Simulation summary

## zinc-blende MgSe [No. 216], neutral Mg vacancy (V<sub>Mg</sub>), 32-atom supercell
DFT (r2SCAN) results
net spin moment of the cell: 2 μB
largest spin moment on one atom: 0.248 μB

## Mg4TeSe3 [R3m], (11-20) surface, 8.7 Å film
SCAN results
remark: doubtful: it includes the strain energy of another functional's geometry
surface energy: 0.5 J/m2

## rhombohedral ordered Cd<sub>0.5</sub>Zn<sub>0.5</sub>S [No. 160], neutral Zn antisite on the S site (Zn<sub>S</sub>) (next to 3 Cd and 1 Zn), 28-atom supercell
DFT-PBEsol results
mean outward shift of the defect site's first shell of neighbours: -0.051 Å
largest shift of a host atom: 0.545 Å

## InAlSb2 [R3m], neutral Sb-on-Al antisite, 28-atom cell
DFT-PBEsol results
mean outward shift of the defect site's first shell of neighbours: 0.235 Å
largest shift of a host atom: 0.307 Å

## hexagonal Os<sub>4</sub>ScLu [No. 186]
PET-OMat-S (machine-learned potential) results
bulk modulus: 224 GPa

## In3GaScAlN6 [Cm]
DFT-PBEsol results
remark: doubtful
hole mass (harmonic mean over directions): 0.493 m_e

## tetragonal SiO<sub>2</sub> [No. 140], substitutional Sb on the Si site (Sb<sub>Si</sub>), 1 out of 8
HSE06@PBE results
computed widest gap near the Fermi level: 3.051 eV
computed gap between filled and empty levels: 1.450 eV
net spin moment of the cell: 1 μB
largest spin moment on one atom: 0.242 μB
observed: undoped SiO2 (amorphous, fused silica): band gap 9.0 eV (298 K)

## HfZrSi2O8 [I-4m2], neutral Si vacancy (site 1 of 2), 36-atom cell, from the pure elements
DFT-PBE results
defect formation energy: 14.7 eV

## rhombohedral ZrSiC<sub>2</sub> [No. 160], (11-20)-oriented surface, 6.6 Å thick film
hybrid DFT (HSE06) results
computed band gap: 1.4 eV

## hexagonal TaCrSe<sub>4</sub> [No. 187], neutral F in an interstitial position (F<sub>i</sub>), 24-atom supercell
rev-vdW-DF2 results
density of states within about 0.4 eV of the Fermi level: 0.481 states/eV per atom
spin polarisation near the Fermi level: -1.27 %
net spin moment of the cell: 0.301 μB
largest spin moment on one atom: 0.038 μB

## trigonal Al<sub>6</sub>Ni<sub>2</sub>CoRu<sub>3</sub> [No. 164], neutral Al vacancy (V<sub>Al</sub>) (next to 6 Al, 3 Co, 1 Ni and 4 Ru), relative to the pure elements, supercell of 36 atoms
DFT-PBEsol results
defect formation energy: 3.8 eV

## trigonal Zn<sub>3</sub>STe<sub>2</sub> [No. 156], substitutional Sb on the S site (Sb<sub>S</sub>) (site 2 of 2), 16.7% Sb doping
DFT-PBEsol results
lattice constant a: 4.124 Å
lattice constant c: 20.56 Å
mean distance from the doped site to its 4 nearest neighbours: 2.572 Å
change in volume per atom: 1.526 %

## orthorhombic Zr<sub>2</sub>SnHfO<sub>6</sub>S<sub>2</sub> [No. 42], substitutional Ti on the Zr site (Ti<sub>Zr</sub>), 1 out of 4
DFT (r2SCAN) results
remark: doubtful: it includes the strain energy of another functional's geometry
substitution energy: 1.3 eV

## InSb<sub>3</sub>Se<sub>3</sub>Te<sub>3</sub>, neutral Te antisite on the Se site (Te<sub>Se</sub>) (site 1 of 3) in a sheet, 20-atom supercell
DFT-PBEsol results
remark: doubtful
ionization energy: 5.3 eV

## PdNiSi2 [Pmn21], (100) surface, 6.8 Å film
DFT-PBE results
remark: doubtful: it includes the strain energy of another functional's geometry
surface energy: 1.7 J/m2

## orthorhombic AlB<sub>2</sub>P<sub>3</sub> [No. 36], neutral B vacancy (V<sub>B</sub>), 72-atom supercell
DFT-PBE results
mean outward shift of the defect site's first shell of neighbours: 0.002 Å
largest shift of a host atom: 0.107 Å

## trigonal ordered MgS<sub>0.5</sub>Se<sub>0.5</sub> [No. 156], (11-20)-oriented surface, 6.2 Å thick film
hybrid DFT (HSE06) results
ionization energy: 6.7 eV

## Cs2PtC2 [P-3m1], (11-20) surface, 11.5 Å film
DFT-PBE results
ionization energy: 1.9 eV

## Sn<sub>2</sub>ZrHfSe<sub>8</sub>, two-dimensional crystal
DFT-PBEsol results
lattice constant a: 3.706 Å
lattice constant b: 6.671 Å
mean distance to the nearest neighbour: 2.675 Å
height between the outermost atoms: 3.189 Å
mean distance from Hf to its 6 nearest neighbours: 2.665 Å
mean distance from Zr to its 6 nearest neighbours: 2.688 Å

## rhombohedral RbCsO<sub>6</sub>Cl<sub>2</sub> [No. 160]
DFT-PBE results
static permittivity: 6

## cubic ordered InP<sub>0.5</sub>As<sub>0.5</sub> [No. 198], (001)-oriented surface, 11.1 Å thick film
TPSS results
remark: doubtful: it includes the strain energy of another functional's geometry
surface energy: 0.4 J/m2

## tetragonal Ti<sub>2</sub>ZrN<sub>2</sub>O [No. 107], (110)-oriented surface, 6.6 Å thick film
PET-OMAD-S (machine-learned potential) results
surface energy: 1.1 J/m2

## monoclinic ordered ZnS<sub>0.6</sub>Se<sub>0.4</sub> [No. 8], neutral S vacancy (V<sub>S</sub>) (site 3 of 3), relative to the pure elements, supercell of 30 atoms
DFT (r2SCAN) results
remark: doubtful: it includes the strain energy of another functional's geometry
defect formation energy: 4.0 eV

## hexagonal Li<sub>2</sub>Ca
DFT (r2SCAN) results
energy of formation: 0.0 eV/atom
observed: formation enthalpy -8.099 kJ/mol (solution calorimetry in liquid Al)